HISS run on Cu4O3 (I41/amd), -2.4% equibiaxial strain in (110) finished: highest spin moment of any atom = 0.752 μ_B; vs measured: unstrained Cu4O3 (I41/amd): ordered moment 0.46 μB (single crystal, for Cu, single-crystal neutron diffraction)
HSE06 run on TiVCr2N4 (Pmmm) (remark: doubtful) finished: highest spin moment of any atom = 2.728 μ_B
HSE06 run on HoIO4Sb2 (P4/mmm) finished: highest spin moment of any atom = 3.930 μ_B
PBEsol+U+SOC run on Pu2O2Te (P-3m1) finished: highest spin moment of any atom = 4.719 μ_B, maximum absolute site-resolved orbital moment m_orb = 3.482 μ_B
DD-RSH-CAM run on C6H6Cl6FeO9Ru2 (P-1) finished: highest spin moment of any atom = 3.673 μ_B
PBEsol run on FeO3Tl (R-3), +0.75% shear, axes [1-100] and [11-20] finished: highest spin moment of any atom = 1.917 μ_B, ΔE vs. the undeformed cell = 0.114 meV/atom, σ_shear = 0.372 GPa
HSE06+D3(BJ) run on PtNO2F6 (Cmmm), at 8 GPa finished: highest spin moment of any atom = 0.560 μ_B
PBEsol run on CHo2N2O2 (P-3m1) finished: highest spin moment of any atom = 3.845 μ_B
HSE06 run on CuNpTe2 (P21/c) finished: highest spin moment of any atom = 3.793 μ_B
HSE06 run on Ga5PtU (P4/mmm) (remark: not the ground state; doubtful) finished: highest spin moment of any atom = 1.901 μ_B; vs measured: ordered moment 0.25 μB (for U)
r2SCAN+D3(BJ) run on C16H28CuN2O2 (C2/c), -1.5% equibiaxial strain in (100) finished: highest spin moment of any atom = 0.614 μ_B, ΔE vs. the undeformed cell = 0.053 meV/atom, mean biaxial stress (tension positive) = -0.153 GPa
HSE06 run on BaMnO8Sb2 (C2/m) finished: highest spin moment of any atom = 2.932 μ_B
WC run on LiLa2FeO6 (R-3), +0.75% uniaxial strain along [0001] (remark: not the ground state) finished: highest spin moment of any atom = 2.287 μ_B
vdW-DF2 run on CGd2N2O2 (P-3m1), -0.8% equibiaxial strain in (0001) finished: highest spin moment of any atom = 6.753 μ_B
PBEsol run on CdMnS2 (Cm) finished: highest spin moment of any atom = 3.987 μ_B
HSE06 run on BaIrO6Pt (P312) finished: highest spin moment of any atom = 1.459 μ_B
PBEsol run on LuNOV (P4/mmm), +4.5% equibiaxial strain in (001) finished: highest spin moment of any atom = 2.048 μ_B, ΔE vs. the undeformed cell = 57.24 meV/atom, mean biaxial stress (tension positive) = 16.23 GPa
AK13 run on Ba2CuSi2O7 (P-421m) finished: highest spin moment of any atom = 0.682 μ_B
rVV10 run on α-O (C2/m), -4.5% biaxial strain in the (100) plane finished: highest spin moment of any atom = 0.645 μ_B, ΔE vs. the undeformed cell = 2.289 meV/atom, mean biaxial stress (tension positive) = -0.548 GPa
PBEsol run on CrHfNaTe4 (Cm), magnetic ordering: ferromagnetic finished: highest spin moment of any atom = 2.992 μ_B
rVV10 run on C12H10CuN12 (P-1), +1.5% biaxial strain in the (001) plane finished: highest spin moment of any atom = 0.616 μ_B, ΔE vs. the undeformed cell = 0.334 meV/atom, mean biaxial stress (tension positive) = 0.316 GPa
LDA run on chromium sulfide chloride (P3m1), at 6 GPa finished: highest spin moment of any atom = 2.648 μ_B, E_MAE (easy axis > 0) = 0.021 meV/atom, uniaxial magnetocrystalline anisotropy constant K_u (positive for easy axis) = 0.211 MJ/m³, orbital part of the moment on the most strongly magnetic element = -0.019 μ_B
PBEsol run on La2MnZnAs2S2 (P-4m2) finished: highest spin moment of any atom = 3.649 μ_B
HSE06 run on LaFeO3 (Imma), +1.6% biaxial strain in the (001) plane finished: highest spin moment of any atom = 4.193 μ_B, ΔE vs. the undeformed cell = 5.551 meV/atom, mean biaxial stress (tension positive) = 4.438 GPa; vs measured: unstrained LaFeO3 (orthorhombic perovskite, Pnma): ordered moment 4.6 μB (for Fe)
HSE06 run on Ba2IrO4 (P2/m) finished: highest spin moment of any atom = 0.528 μ_B; vs measured: Ba2IrO4 (I4/mmm): ordered moment 0.34 μB (for Ir, muon spin rotation)
LDA run on tetragonal molybdenum dioxide finished: highest spin moment of any atom = 0.000 μ_B
r2SCAN run on molybdenum trifluoride (Pm-3m) finished: highest spin moment of any atom = 2.596 μ_B; vs measured: MoF3 (rhombohedral VF3 type, R-3c): ordered moment 3 μB (for Mo, approximate, neutron diffraction)
PBEsol run on CuH4I2O4Pb2 (P4mm) finished: highest spin moment of any atom = 0.585 μ_B, median ħω of optical transitions = 5.447 eV
r2SCAN run on Ba2FeO6Sc (Fm-3m) finished: highest spin moment of any atom = 2.505 μ_B
HSEsol run on BFN (P4/mmm), input geometry with Cm symmetry finished: highest spin moment of any atom = 4.226 μ_B
LDA+U run on CrF6Ga (R-3), lattice fixed to that of CrAlF6 finished: highest spin moment of any atom = 2.774 μ_B
HSE06 run on MgMn3SeSTe2 (Cm) finished: highest spin moment of any atom = 4.542 μ_B